Formula  Space group  Case  Functional  Remark  Volume [Å3/atom]  observed
tetragonal In2Rh4HfSi  P4/mmm  -1% (001) biaxial strain  PET-OMat-S (machine-learned potential)  -  15.9  -
monoclinic Zn4SiGeO8  C2/m  -  rigid-ion Morse (force field)  -  10.0  -
trigonal MoLiRbO4  P31c  -  PET-MAD-S 1.6 (machine-learned potential)  -  17.9  -
trigonal Mn2N  P-31m  magnetic moments in a 120° arrangement  r²SCAN  doubtful  10.9  -
Mo2Ga2C  P63/mmc  +1.6% uniaxial strain along [0001]  optPBE-vdW  -  15.0  -
GaScB2N4  I-4m2  -  vdW-DF3-opt1  -  9.8  -
Fe3In2  R-3m  -  MACE-MPA-0 (machine-learned potential)  -  16.4  -
monoclinic La8Sb2Te4SeS  C2/m  -  PET-OMat-S (machine-learned potential)  -  32.6  -
monoclinic Ni3CoTi4Si4  Pm  -4.5% uniaxial strain parallel to [010]  r²SCAN  -  12.7  -
Cs3RbS2  P-4m2  -  SevenNet-l3i5 (machine-learned potential)  -  45.5  -
monoclinic C26H8F4N4S2  P2_1/c  external pressure of 0.5 GPa  r2SCAN+D3(BJ)  -  11.1  C26H8F4N4S2 (P21/c) at ambient pressure: volume 12.05 Å³/atom (298 K, diffraction)
trigonal GaIn7Sb5As3  P3m1  external pressure of 4 GPa  GAM  -  31.8  -
tetragonal Zn4O3Te  I-42m  -  SG4  -  14.7  -
Ca2PH  P4/nmm  -  HSE  -  19.0  -
ScInB2O6  R-3  -  HSE  -  10.2  -
Li5Ir6Al  Immm  -  PET-OMat-S (machine-learned potential)  -  12.4  -
tetragonal CaPb4O5  I4/m  -  r²SCAN  -  18.5  -
monoclinic Ag3Au4Mn2  C2/m  -  r²SCAN  -  16.9  -
TiNbPt3Al3  Pmm2  -  r²SCAN  -  15.4  -
trigonal W3NbS7Se  P3m1  -  r2SCAN+D3(BJ)  -  18.5  -
C5H4N2O3Se2  P-1  at 2 GPa  r2SCAN+D3(BJ)  -  10.6  -
monoclinic Ti3ZrSe12  Cm  -0.5% uniaxial strain parallel to [100]  rev-vdW-DF2  -  21.7  -
monoclinic C2H8MgN2O4S2  P2_1/c  external pressure of 8 GPa  rVV10  -  9.2  -
orthorhombic C3H20N4O10  Fmm2  external pressure of 2 GPa  rVV10  -  7.6  C3H20N4O10 (Fmm2) at ambient pressure: volume 8.10 Å³/atom (diffraction)